{"compound": "Si5Ge", "space_group": "P3m1", "method": "HSE", "calculated band gap [eV]": 1.1}
{"compound": "tetragonal lithium oxide LiO", "space_group": "P42/mnm", "lab value": "LiO (P63/mmc): optical gap = 3.0 eV (powder, 295 K, UV/Vis diffuse reflectance)", "method": "r2SCAN-L", "calculated smallest direct gap [eV]": 3.634}
{"compound": "triclinic rubidium bromide RbBr3", "space_group": "P-1", "lab value": "RbBr3 (Pnma): formation enthalpy = -1.084 eV/atom (298 K)", "method": "LDA", "energy of formation [eV per atom]": -1.3}
{"compound": "orthorhombic Li6TePo2", "space_group": "Immm", "method": "optB88-vdW", "bulk modulus [GPa]": 25}